* TiSi2, (001) film, about 11 Å thick, with Ta for the outermost Ti: r2SCAN meta-GGA work function Φ 4.19 eV
* BiInCuZr (space group P4/nmm, no. 129): DFT (PBE) E_f -0.11 eV/atom
* hexagonal gallium mononitride(10-10), 8.3 Å film: Tersoff (force field) surface energy 1.83 J m⁻²
* AlGaS3 (space group R3c, no. 161): PBEsol0 computed maximum bandgap in the neighbourhood of the Fermi energy 3.352 eV, computed E_gap (HOMO-LUMO) 3.352 eV
* Si2CGe (space group I-42d, no. 122): r²SCAN+D3(BJ) Hill shear modulus 108.8 GPa, Hill-averaged Young's modulus 259.4 GPa, C11 251.1 GPa, C12 81.31 GPa, C13 91.16 GPa, C33 233.3 GPa
* SnGeSc2Sb2S8 (space group C222, no. 21): PET-MAD-S 1.6 (machine-learned potential) atomic volume 22.6 Å3/atom
* YLuO3(11-20) (space group P3m1, no. 156), 5.4 Å film: HSE06@PBE conduction band minimum below the vacuum level 1.51 eV
* beta-potassium bismuth disulfide, Bi_{K}× defect, 28-atom cell: DFT (PBE) (remark: doubtful) net spin magnetisation per cell 0.249 μ_B, maximum atom-resolved spin moment 0.021 μ_B
* NbW3Te3SSe4, sheet: DFT (PBEsol) density of states within about 0.4 eV of the Fermi energy 0.514 states/eV per atom, E_mix (reference: NbW3S4Se4 and NbW3Te4Se4 sheets of the same type) 5.312 meV per atom
* CrB-type NbB (space group Cmcm): r²SCAN+SOC density of states within about 0.4 eV of the Fermi energy 0.220 states/eV per atom
* NbSiC2 (space group P63mc), Ta substituting for Nb, 1 in 8: r2SCAN meta-GGA density of states within about 0.4 eV of the Fermi energy 0.361 states/eV per atom
* VOClBr (space group Imm2), sheet, 3 layers: PBE+D3(BJ) (remark: doubtful) work function Φ 5.85 eV
* Bi2Br3I3 (space group Cm, no. 8): DFT-LDA (remark: doubtful) harmonic average of the effective mass of holes over crystal directions 0.842 m₀
* NiCo(11-20) (space group R-3m, no. 166), 3.7 Å film: r²SCAN+rVV10 density of states within about 0.2 eV of the Fermi energy 1.027 states/eV per atom, maximum atom-resolved spin moment 2.067 μ_B
* CaV2O6 (space group C2/m): HSEsol computed VBM–CBM gap 4.21 eV
* CrMn2GaN (space group Pmm2): DFT-LDA E_f -0.46 eV/atom
* protactinium(V) chloride (space group C2/c, no. 15): rVV10 a 7.782 Å, unit-cell parameter b 11.27 Å, c-axis length 8.488 Å; vs expt.: a = 7.97, b = 11.35, c = 8.36 Å (X-ray diffraction, on the paper's own axes)
* Ag8NaK3S6 (space group Cm, no. 8): rSCAN (remark: doubtful: it includes the strain energy of another functional's geometry) formation energy referenced to the C2/m phases of K2Ag4S3 and Na2Ag4S3 7.362 meV per atom
* CdO, (110) film, about 8 Å thick: DFT (PBEsol) work function Φ 4.92 eV
* MnO (space group R-3m), neutral O interstitial, 28-atom cell: r2SCAN meta-GGA computed E_gap (HOMO-LUMO) 0.390 eV
* Nb4C3(11-20) (space group R-3m, no. 166), 4.7 Å film: r2SCAN meta-GGA work function Φ 3.62 eV
* Al3Ga2AsSb4 (space group Cm, no. 8), Va_{Ga}× defect (next to 4 Sb), 30-atom cell, from the pure elements: PET-OMat-S (machine-learned potential) formation energy 2.09 eV
* Pt2Mo-type Ni2V: r2SCAN meta-GGA a 2.503 Å, unit-cell parameter b 3.531 Å, c-axis length 7.537 Å, ρ_calc 8.394 g/cm3, average distance from each atom to its closest neighbor 2.494 Å, minimum nearest-neighbour distance 2.491 Å; vs expt.: a = 2.559, b = 3.549, c = 7.641 Å (diffraction, on the paper's own axes)
* W3GeSi5 (space group Cm, no. 8), As_{Si} defect (site 1 of 5), 1 in 15: DFT (PBE) (remark: doubtful: it includes the strain energy of another functional's geometry) substitutional energy 1.22 eV
* 3R-moly disulfide, ultrathin sheet, 1 layer: DFT (PBEsol) ionization potential 5.99 eV; vs expt.: MoS2 (2H monolayer, P63/mmc): ionisation energy 6.02 eV (monolayer, UPS)
* AuHf2(001) (space group I4/mmm, no. 139), 5.8 Å film: DFT (PBEsol) density of states within about 0.2 eV of the Fermi energy 2.009 states/eV per atom
* Cd2AsCl(11-20) (space group P3m1, no. 156), 6.6 Å film: PBE+D3 conduction band minimum below the vacuum level 4.22 eV
* Pb3ZnO4 (space group P4mm, no. 99), In_{Pb} defect (site 3 of 3), 8.33% In: PBEsol+D3 computed maximum bandgap in the neighbourhood of the Fermi energy 0.765 eV, computed E_gap (HOMO-LUMO) 0.232 eV
* Sn2AlAu(11-20) (space group P-3m1, no. 164), 6.8 Å film: DFT (PBEsol) average distance from each atom to its closest neighbor 2.713 Å, film thickness measured between the outermost atomic centers 4.765 Å, minimum nearest-neighbour distance 2.582 Å
* 4H-germanium(0001), 6.7 Å film, hydrogen-capped: r2SCAN meta-GGA conduction band minimum below the vacuum level 3.68 eV
* zinc-blende cadmium monosulfide (space group F-43m, no. 216): DFT (PBEsol) a 5.833 Å, ρ_calc 4.836 g/cm3, average distance from each atom to its closest neighbor 2.526 Å, avg. distance from S to its 4 NNs 2.526 Å; vs expt.: a = 5.82 Å (zincblende, 300 K), density 4.82 g/cm³ (cubic)
* zirconium(IV) silicate (space group P321, no. 150): DFT (PBE) ε(0) 4.7; vs expt.: ZrSiO4 (zircon, I41/amd): static permittivity 12 (293 K)